Computed values

When tetragonal PdCs2Se16 (P-4b2) is calculated with HSE06, the calculated band gap is 1.62 eV.
As measured, MoO3 (orthorhombic alpha-MoO3, Pnma) has a band gap of 3.2 eV. We ran GW (G0W0@r2SCAN) on monoclinic MoO3 (P2/c) (start: r²SCAN) and found that its calculated band gap is 3.40 eV.
When K3InP2 (Ibam) is calculated with HSE06, the calculated band gap is 1.64 eV.
Measurements on SiO2 (α-quartz, P3121) find a band gap of 8.9 eV. We ran HSE06 on monoclinic SiO2 (C2) and found that its calculated band gap is 7.55 eV.
We ran HSE06 on cubic Ti2OBr6 (Pa-3) and found that its calculated band gap is 4.02 eV.
We ran HSE06 on tetragonal Be7ZnO8 (P-4m2) and found that its calculated band gap is 5.55 eV.
We ran HSE06 on monoclinic ordered ZnSb1.5As0.5 (P21/c) and found that its calculated band gap is 0.87 eV.
When monoclinic W2HfO8 (C2/c) is calculated with HSE06, the calculated band gap is 4.37 eV.
We ran r2SCAN+rVV10 on rhombohedral IrNaSe2 (R-3m) and found that its calculated band gap is 1.06 eV.
When monoclinic AgAs2 (C2/m) is calculated with HSE06, the calculated band gap is 0.00 eV.
We ran HSE06 on tetragonal Ta2HfTeO10 (I-4m2) and found that its calculated band gap is 1.84 eV.
When monoclinic Li2Sr4O10 (C2/m) is calculated with r2SCANh, the calculated band gap is 4.58 eV.
When monoclinic AlCuSi2As4 (Pc) is calculated with r²SCAN, the calculated band gap is 0.96 eV.
We ran r2SCAN+rVV10 on rhombohedral Bi5Ba2K3O15 (R-3m) and found that its calculated band gap is 0.00 eV.
When orthorhombic CoFe2Na3As3 (Pmmn) is calculated with r²SCAN, the calculated band gap is 0.36 eV.
We ran HSE06 on cubic Ag3Mg4NaSb4 (P-43m) and found that its calculated band gap is 0.15 eV.
When Sr3PdO4 (Pnma) is calculated with HSE06, the calculated band gap is 3.55 eV.
When As2O2Se (P1) is calculated with HSE06, the calculated band gap is 2.89 eV.
In experiments on LiLuF4 (scheelite, I41/a), the band gap is 11.0 eV. When LiLuF4 (P-42c) is calculated with HSE06, the calculated band gap is 9.66 eV.
We ran DD-r2SCANH with spin-orbit coupling on rhombohedral RuFe3S8 (R-3) and found that its calculated band gap is 1.42 eV.
We ran HSE06 on SrHg3Ti4O12 (C2/m) and found that its calculated band gap is 2.99 eV.
We ran HSE06 on rhombohedral GaGePN4 (R3) and found that its calculated band gap is 4.80 eV.
We ran PBEsol on Sc2O (C2/c) and found that its calculated band gap is 0.00 eV.
We ran r2SCAN+rVV10 on Cs2PbTe4 (Pnma) and found that its calculated band gap is 1.01 eV.